When Zr₃Pd₄Sb₄ (#121) is calculated with PET-MAD-S 1.6 (machine-learned potential), the average volume per atom is 23 Å³ per atom.

We ran PBEsol on BaSrZrTaO₆ (#129) and found that its average volume per atom is 14 Å³ per atom.

We ran PET-OMat-S (machine-learned potential) on VCo2Ga (Fm-3m) and found that its average volume per atom is 12 Å³ per atom. In the lab, VCo2Ga (Fm-3m) shows a volume of 12.08 Å³/atom (diffraction).

We ran PBEsol on Ba₂HfOS₃ (#71) and found that its average volume per atom is 24 Å³ per atom.